DFT results

We ran DFT (PBEsol) on LaCuSb2 [P4/nmm] and found that its volume per atom is 24.0 Å³ per atom.
We ran PET-OMAD-S (machine-learned potential) on hexagonal molybdenum phosphide (uniaxial [11-20] strain of -1%) and found that its volume per atom is 14.0 Å³ per atom. In the lab, unstrained MoP (P-6m2) shows a volume of 14.35 Å³/atom (diffraction).
When zinc blende gallium arsenide ((001) biaxial strain, ε = +2.4%) is calculated with DFT (r2SCAN), the volume per atom is 23.5 Å³ per atom. As measured, unstrained GaAs (F-43m) has a volume of 22.59 Å³/atom (diffraction).
We ran rev-vdW-DF2 on AlB3N4 [P-43m] and found that its volume per atom is 7.1 Å³ per atom.